{"compound": "Mn5Si3-type Ti5Si3", "method": "r2SCAN meta-GGA", "interband imaginary permittivity ε″ at 3 eV": 11, "interband imaginary permittivity ε″ at 5 eV": 8.2}
{"compound": "Rb2LaPaS4", "space_group": "P2/m", "method": "r2SCAN+rVV10", "Fermi-level DOS including spin-orbit effects [per eV per atom]": 0.50}
{"compound": "TiAu4", "space_group": "Immm", "method": "r2SCAN meta-GGA", "position of the reflectivity dip [nm]": 480, "reflectance at the local minimum of the reflection spectrum [%]": 49}
{"compound": "GdAuS2", "space_group": "R-3m", "method": "r2SCAN+rVV10 shifted to the HSE06 gap", "zero-frequency electronic refractive index": 2.39, "optical dielectric constant": 5.70, "refractive index n (λ = 589 nm)": 2.54, "long-wavelength birefringence": 0.298, "birefringence value (Δn) at λ = 589 nm": 0.340, "Abbe no.": 11}
{"compound": "Cs2PdI6", "space_group": "I4/mmm", "method": "r2SCAN+SOC", "r2SCAN-calculated gap including spin-orbit effects [eV]": 0.29}
{"compound": "Sc6InGa2", "space_group": "Immm", "method": "r2SCAN meta-GGA", "V/N [Å³ per atom]": 22}
{"compound": "Ba3CaTc2N6", "space_group": "P-3m1", "method": "HSE06 hybrid DFT", "calculated min. direct gap [eV]": 2.07, "calculated SOC-corrected band gap [eV]": 1.98}
{"compound": "β-Mn2V2O7", "method": "r2SCAN+U", "bulk/shear modulus ratio": 2.94, "v_l [km s⁻¹]": 6.15, "sound velocity v_T (shear mode) [km s⁻¹]": 2.97, "mean sound speed [km s⁻¹]": 3.34, "Debye temperature θ_D [K]": 426, "minimal lattice thermal conductivity (k_min) [W/m-K]": 1.2}
{"compound": "C6H8Br2O2S", "space_group": "P-1", "method": "r2SCAN+rVV10", "distance to the convex hull [meV atom⁻¹]": 232, "cohesive energy [eV atom⁻¹]": 4.27, "theoretical density [g/cc]": 2.23}
{"compound": "Rb2AgAuBr6", "space_group": "I4/mmm", "method": "r2SCAN+SOC", "r2SCAN-calculated gap including spin-orbit effects [eV]": 0.32}
{"compound": "CaMg3Rh4", "space_group": "P4/mmm", "method": "r2SCAN meta-GGA", "average Bader volume per Ca atom [Å^3]": 11.2, "average Bader volume per Mg atom [Å^3]": 5.4, "average Bader volume per Rh atom [Å^3]": 24.9}
{"compound": "Ti3InC2 MAX phase", "method": "r2SCAN meta-GGA", "ε_1 at 633 nm": 8.1, "dielectric loss factor ε″ at 633 nm wavelength": 22}
{"compound": "Y7Ir2Te2", "space_group": "Imm2", "method": "r2SCAN meta-GGA", "bare Drude plasma energy [eV]": 1.37, "smallest principal Drude plasma energy ħω_p [eV]": 0.79, "energy of the lowest-lying plasmon [eV]": 14.36, "solar energy absorption of an opaque layer [%]": 52, "luminous transmittance of a 10 nm thick film [%]": 42, "hyperbolic bandwidth [eV]": 0.00}
{"compound": "BaMn2F6", "space_group": "P-31m", "method": "r2SCAN+U", "magnetisation μ_0M [T]": 0.77}
{"compound": "Ba2CaGa3Sn4", "space_group": "P-4m2", "method": "r2SCAN meta-GGA", "Ba 5p orbital occupancy per atom": 6.0, "Ba 5p-band center vs. E_F (occupied states) [eV]": -14.13, "Ga 4s orbital occupancy per atom": 1.4, "Ga 4s-band center vs. E_F (occupied states) [eV]": -6.09, "Ga 4p orbital occupancy per atom": 2.2, "Ga 4p-band center vs. E_F (occupied states) [eV]": -3.23}
{"compound": "La2MgTe4", "space_group": "I-42d", "method": "r2SCAN+rVV10", "La 5d orbital occupancy per atom": 1.9, "La 4f orbital occupancy per atom": 0.2, "La 4f-band center vs. VBM (occupied states) [eV]": -1.35, "Te 5s orbital occupancy per atom": 1.7, "Te 5s-band center vs. VBM (occupied states) [eV]": -10.53, "Te 5p orbital occupancy per atom": 4.7}
{"compound": "YRh2Au", "space_group": "P4/mmm", "method": "r2SCAN meta-GGA", "bare Drude plasma energy [eV]": 4.99, "smallest principal Drude plasma energy ħω_p [eV]": 4.82, "energy of the lowest-lying plasmon [eV]": 11.70, "solar energy absorption of an opaque layer [%]": 43, "luminous transmittance of a 10 nm thick film [%]": 25, "hyperbolic bandwidth [eV]": 0.00}
{"compound": "PrCrGe3", "space_group": "P63/mmc", "method": "r2SCAN meta-GGA", "V/N [Å³ per atom]": 20, "experiment": "volume 18.63 Å³/atom (295 K, diffraction)"}
{"compound": "Ti4InSb", "space_group": "C2/m", "method": "r2SCAN meta-GGA", "density of states at the Fermi energy [per eV per atom]": 0.82}
{"compound": "TlCuPaSe4", "space_group": "P21/m", "method": "r2SCAN+rVV10", "ΔH_f [eV atom⁻¹]": -1.0}
{"compound": "BaAl2", "space_group": "C2/m", "method": "r2SCAN meta-GGA", "ε_1 at 633 nm": 6.0, "dielectric loss factor ε″ at 633 nm wavelength": 16}
{"compound": "NaPu(SO4)2", "space_group": "I-4", "method": "r2SCAN meta-GGA", "m*_DOS (electrons) [m_e]": 14, "effective density of states for electrons at T = 300 K [cm⁻³]": 1.3e+21, "ΔE to next CB (same spin) [eV]": 0.02, "energy offset to the CBM of the other spin channel [eV]": 1.63, "hole effective mass m_h* [m_e]": 43, "m*_DOS,h [m_e]": 13}
{"compound": "C12H14N2O6P2Zn", "space_group": "P-1", "method": "r2SCAN+rVV10", "band-gap shift per unit pressure [meV/GPa]": -21.5, "calculated change in band gap per unit volumetric strain [eV]": 0.47, "calculated slope of the minimum direct gap vs. ln(V/V_0) [eV]": -0.01, "bulk modulus −V(∂P/∂V) [GPa]": 21.7}
{"compound": "Ba3NpN4", "space_group": "Pmn21", "method": "r2SCAN meta-GGA", "distance to the convex hull [meV atom⁻¹]": 6, "cohesive energy [eV atom⁻¹]": 4.71, "theoretical density [g/cc]": 7.10, "ΔE_f with SOC [eV atom⁻¹]": -1.028}